With PBEsol, we obtain for spinel CdCr2S4 (Fd-3m) a length of lattice vector a of 10.150 Å. Experimentally, CdCr2S4 (Fd-3m) has a = 10.21 Å (spinel).
Calculations on wakefieldite (YVO4) with revTPSS yield a length of lattice vector a of 7.165 Å and a length of lattice vector c of 6.289 Å. In experiments on it, a = 7.119, c = 6.29 Å (X-ray powder diffraction).
Calculations on Be2C (Fm-3m) with revPBE yield a length of lattice vector a of 4.353 Å. Measurements on it find a = 4.33 Å (CaF2 type).
Calculations on Cu3N (Pm-3m) with PBEsol yield a length of lattice vector a of 3.770 Å. Experiment gives it a = 3.814 Å (ReO3 type).
With revPBE, we obtain for RbY(TeO3)2 (Pnma) a length of lattice vector a of 14.517 Å, a unit cell dimension b of 6.122 Å and a length of lattice vector c of 9.414 Å. Measurements on it find a = 13.728, b = 6.041, c = 8.632 Å (298 K, diffraction, on the paper's own axes).
With B3LYP, we obtain for inverse Heusler Fe2CoGa a length of lattice vector a of 5.877 Å.
Calculations on IrGe (Pnma) with r2SCAN0 yield a length of lattice vector a of 5.559 Å, a unit cell dimension b of 3.500 Å and a length of lattice vector c of 6.258 Å. As measured, it has a = 5.611, b = 3.49, c = 6.281 Å (diffraction, on the paper's own axes).
With revPBE, we obtain for Ba3Cr2O8 (R-3m) a length of lattice vector a of 5.881 Å and a length of lattice vector c of 21.677 Å. In experiments on it, a = 5.757, c = 21.388 Å (diffraction).
Calculations on (NH4)6Sb4(SO4)3F12 (P3) with BLYP (remark: it relaxed far from the starting structure) yield a length of lattice vector a of 18.028 Å and a length of lattice vector c of 7.760 Å. When it is measured, a = 17.104, c = 7.543 Å (trigonal, single crystal, 298 K, X-ray diffraction).
With HSEsol, we obtain for hexagonal graphite (C) a length of lattice vector a of 2.444 Å and a length of lattice vector c of 7.257 Å. When C (P63/mmc) is measured, a = 2.461, c = 6.707 Å (graphite α, hexagonal, 293 K).
With vdW-DF3-opt2, we obtain for L12 LuPt3 a length of lattice vector a of 4.054 Å. Measurements on it find a = 4.027 Å (diffraction).
Calculations on half-Heusler TiCoSb (F-43m) with AM05 yield a length of lattice vector a of 5.813 Å. As measured, it has a = 5.882 Å (half-Heusler, MgAgAs type, ceramic, 300 K, X-ray powder diffraction with Ge standard).
With PBEsol, we obtain for Ti2AlC MAX phase (P63/mmc) a length of lattice vector a of 3.038 Å and a length of lattice vector c of 13.636 Å. In experiments on it, a = 3.058, c = 13.649 Å (polycrystal).
With optB88-vdW, we obtain for RbPb2Br5 (I4/mcm) a length of lattice vector a of 8.480 Å and a length of lattice vector c of 14.383 Å. Experimentally, it has a = 8.445, c = 14.593 Å (tetragonal (NH4)Pb2Br5 type, 300 K, synchrotron X-ray powder diffraction).
With r2SCAN, we obtain for C40 CrSi2 (P6222) a length of lattice vector a of 4.365 Å and a length of lattice vector c of 6.314 Å. In experiments on it, a = 4.428, c = 6.369 Å (hexagonal CrSi2 type, 300 K).
Calculations on Sr2Co2O5 (Ima2) with vdW-DF-cx yield a length of lattice vector a of 16.140 Å, a unit cell dimension b of 5.365 Å and a length of lattice vector c of 5.300 Å. When it is measured, a = 15.778, b = 5.574, c = 5.47 Å (diffraction, on the paper's own axes).
With r2SCAN-L, we obtain for rock-salt CaTe a length of lattice vector a of 6.357 Å. Measurements on it find a = 6.345 Å (rocksalt).
With r2SCAN, we obtain for Rb4Ge(P2S6)2 (C2/c) a length of lattice vector a of 12.509 Å, a unit cell dimension b of 8.191 Å, a length of lattice vector c of 23.909 Å and an angle between the a and c axes of 100.91 degrees.
Calculations on alpha-ThSi2-type LaSi2 with BEEF-vdW yield a length of lattice vector a of 4.339 Å and a length of lattice vector c of 13.812 Å. When it is measured, a = 4.27, c = 13.74 Å (ThSi2 type).
Calculations on antifluorite Na2S (Fm-3m) with vdW-DF3-opt2 yield a length of lattice vector a of 6.498 Å. Measurements on it find a = 6.539 Å (antifluorite).
With HSEsol, we obtain for sulvanite-type Cu3NbS4 a length of lattice vector a of 5.476 Å. When Cu3NbS4 (P-43m) is measured, a = 5.5 Å (X-ray diffraction).
With revPBE, we obtain for lorandite (TlAsS2) (remark: it relaxed far from the starting structure) a length of lattice vector a of 6.663 Å, a unit cell dimension b of 11.964 Å, a length of lattice vector c of 15.767 Å and an angle between the a and c axes of 111.37 degrees.
With optB86b-vdW, we obtain for C14 Laves phase NbFe2 (P63/mmc) a length of lattice vector a of 4.730 Å and a length of lattice vector c of 7.799 Å. Measurements on it find a = 4.838, c = 7.889 Å (MgZn2 type (C14)).
Calculations on C14 Laves phase TaFe2 with vdW-DF-cx yield a length of lattice vector a of 4.704 Å and a length of lattice vector c of 7.750 Å. In experiments on it, a = 4.827, c = 7.838 Å (C14, 298 K).
With r2SCANh, we obtain for BGO (Bi4Ge3O12) a length of lattice vector a of 10.527 Å. As measured, it has a = 10.527 Å (eulytite type).
With BEEF-vdW, we obtain for zinc-blende CdSe a length of lattice vector a of 6.248 Å. When it is measured, a = 6.08 Å (zincblende, 300 K).
With HSE06, we obtain for orthorhombic Ru2Si3 a length of lattice vector a of 11.012 Å, a unit cell dimension b of 8.904 Å and a length of lattice vector c of 5.510 Å. When it is measured, a = 10.991, b = 8.905, c = 5.495 Å (diffraction, on the paper's own axes).
With HSEsol, we obtain for rock-salt BaTe a length of lattice vector a of 6.966 Å. Experiment gives it a = 6.99 Å (rock-salt, 298 K).
Calculations on cubic Y2O3 with PBEsol yield a length of lattice vector a of 10.544 Å. Experiment gives Y2O3 (Ia-3) a = 10.61 Å (cubic bixbyite, ceramic, 300 K, XRD).
Calculations on L10 PtHg with vdW-DF2 yield a length of lattice vector a of 3.159 Å and a length of lattice vector c of 4.119 Å. In experiments on it, a = 2.971, c = 3.825 Å (diffraction).
With r2SCAN+rVV10, we obtain for Y2Fe14B (P42/mnm) a length of lattice vector a of 8.701 Å and a length of lattice vector c of 11.944 Å. Measurements on it find a = 8.757, c = 12.026 Å (tetragonal).
With r2SCAN+D3, we obtain for wolframite-type ZnWO4 a length of lattice vector a of 4.659 Å, a unit cell dimension b of 5.701 Å, a length of lattice vector c of 4.903 Å and an angle between the a and c axes of 90.48 degrees. Measurements on it find a = 4.698, b = 5.722, c = 4.928 Å (powder XRD, on the paper's own axes).